tetragonal Co4Ge2LiZn (space group P4/mmm, No. 123) | HSEsol | theoretical energy gap: 0.00 eV
Sc2Zr3N4 (space group P-3m1), (10-10) surface, 8.3 Å film | HISS | theoretical energy gap: 0.00 eV
tetragonal tricalcium aluminate (space group I4/mmm, No. 139), (1 0 1) surface, slab thickness = 7.2 Å | WC | theoretical energy gap: 3.01 eV
tetragonal Ge3Ta4V (space group I4/mcm, No. 140), (1 0 1) surface, slab thickness = 11.1 Å | r²SCAN+SOC | theoretical energy gap: 0.00 eV
rhombohedral CdInPS (space group R3m, No. 160) | HSE06 | theoretical energy gap: 1.56 eV
RuSi2Ti2, (100)-oriented film, slab thickness of about 9 Å, indexed in the ordered cell, Ti atoms nearest the surface replaced with Hf | PBEsol | theoretical energy gap: 0.00 eV
trigonal Ba2Sb2Sr (space group P-3m1, No. 164), (10-10) surface, slab thickness = 9.9 Å | r2SCAN | theoretical energy gap: 0.00 eV
Ba3IrO6, (010) film, about 12 Å thick (on the ordered crystal's own axes) | HSE06 (remark: not the ground state; doubtful) | theoretical energy gap: 1.42 eV
RhCu5Al6 (space group Cmmm), (010) surface, 18.9 Å film | HSE06 | theoretical energy gap: 0.00 eV
CCaFe, (100)-oriented film, slab thickness of about 12 Å, indexed in the ordered cell, Ca atoms nearest the surface replaced with Y | r2SCAN | theoretical energy gap: 0.00 eV
monoclinic thallium(I) carbonate (space group C2/m, No. 12), (0 0 1) surface, slab thickness = 6.4 Å | TM | theoretical energy gap: 2.91 eV
monoclinic AlInSTe2 (space group Cm, No. 8) | evGW0@r²SCAN | theoretical energy gap: 1.31 eV
tetragonal Cu4P2Y (space group P4_2/mnm, No. 136) | HSE06 | theoretical energy gap: 0.00 eV
tetragonal Ni2ScTi (space group P4/mmm, No. 123), (1 1 0) surface, slab thickness = 6.4 Å | PBEsol | theoretical energy gap: 0.00 eV
Mg2Cd3S3Se2 (space group Imm2), (100) surface, 6.2 Å film | HISS | theoretical energy gap: 3.04 eV
tetragonal ordered W1.5Mo0.5Cr (space group P4/mmm, No. 123), (1 0 1) surface, slab thickness = 11.6 Å | HSE06 | theoretical energy gap: 0.00 eV
trigonal Br2ClTl3 (space group P-3m1, No. 164) | r2SCAN | theoretical energy gap: 2.55 eV
AlCu4, (110)-oriented film, thickness ≈ 12 Å, indexed as {210} in the underlying cubic cell, Ir substituted for the outermost Cu | HSE06 | theoretical energy gap: 0.00 eV
cubic Co3RuV4 (space group Im-3m, No. 229) | HSE06 | theoretical energy gap: 0.00 eV
monoclinic Ag5Pt7 (space group P2/m, No. 10), (1 0 0) surface, slab thickness = 17.8 Å | HSE06 | theoretical energy gap: 0.00 eV
orthorhombic Ge2LaPt (space group Cmcm, No. 63) | HISS | theoretical energy gap: 0.00 eV
cubic ordered Mg0.5Zn0.5Sc (space group Fm-3m, No. 225) | BLYP | theoretical energy gap: 0.00 eV
orthorhombic GaMg3Pd (space group Pmmn, No. 59) | BEEF-vdW (remark: doubtful: it relaxed to a cell whose proportions differ from the given one's by over 8%) | theoretical energy gap: 0.00 eV
monoclinic ordered Ga0.7Al0.3 (space group C2/m, No. 12), (1 1 0) surface, slab thickness = 3.8 Å | r²SCAN+D4 | theoretical energy gap: 0.00 eV
trigonal NaRhS2 (space group P-3m1, No. 164), (11-20) surface, slab thickness = 7.2 Å | mTASK | theoretical energy gap: 0.91 eV
orthorhombic Ge6Nb2Ti (space group C222, No. 21), (0 0 1) surface, slab thickness = 13.5 Å | HISS | theoretical energy gap: 0.00 eV
monoclinic Nb2S2Te (space group Cm, No. 8) | SCAN+rVV10 | theoretical energy gap: 0.00 eV
tetragonal ordered Ta0.5Nb0.5Te4 (space group P422, No. 89) | PBEsol0 | theoretical energy gap: 0.00 eV
C2TaW, (11-20)-oriented film, roughly 7 Å in thickness, outermost Ta sites occupied by Mo | HSE06 | theoretical energy gap: 0.00 eV
rhombohedral PrTe2Tl (space group R-3m, No. 166) | PBEsol+U | theoretical energy gap: 0.00 eV
monoclinic niobium phosphide (space group P2_1/m, No. 11) | mTASK | theoretical energy gap: 0.00 eV [experiment: NbP (I41md): band gap = 0 eV (a metal, no gap)]
hexagonal Al6FeGe2 (space group P-62m, No. 189), (10-10) surface, slab thickness = 17.5 Å | HSE12 | theoretical energy gap: 0.00 eV